Simulation summary

| crystal | space group | method | remark | result | measured |
|---|---|---|---|---|---|
| CoRu2Be3 | P63/mmc | r2SCAN meta-GGA | - | magnetization M 0.05 μB/atom | - |
| K3BiBr6 | R3 | r2SCAN+rVV10 | - | magnetization M 0.00 μB/atom | - |
| PdBrF | P21 | HSE06 hybrid DFT | - | calculated electronic band gap 1.99 eV | - |
| cattierite (CoS2) | - | DFT (PBE) | - | largest atomic magnetic moment 0.90 μ_B; magnetisation μ0M 0.28 T; absolute spin polarisation at the Fermi level 97 %; energy change from FM to the most stable non-FM ordering 31 meV per magnetic atom | ordered moment 0.9 μB (pyrite, for Co, 2 K), saturation moment per atom 0.27 μB (pyrite, given as unpaired electrons per Co, saturation magnetization) |
| Co2NbGe | Fm-3m | r2SCAN meta-GGA | - | magnetization M 0.74 μB/atom | - |
| V3Ni3Sb2Te | P3m1 | r2SCAN meta-GGA | - | magnetization M 0.78 μB/atom | - |
| Be13C5N2 | I-4m2 | DFT (PBE) | - | magnetization M 0.00 μB/atom | - |
| HfNF | I4/mmm | r2SCAN meta-GGA | - | formation energy from the elements -2.76 eV atom⁻¹ | - |
| Mn2Co4InSb | P4/mmm | r2SCAN meta-GGA | - | magnetization M 1.31 μB/atom | - |
| Gd2LuAu2 | P4/mbm | r2SCAN meta-GGA | the magnetic order is undecided | largest atomic magnetic moment 7.25 μ_B; magnetisation μ0M 1.48 T; absolute spin polarisation at the Fermi level 23 %; energy change from FM to the most stable non-FM ordering 1 meV per magnetic atom | - |
| alpha-HgS | - | HSE06 hybrid DFT | - | calculated electronic band gap 2.21 eV | band gap 2.0 eV (red form) |
| MnTiCl4 | C2/c | r2SCAN+U | - | magnetization M 0.00 μB/atom | - |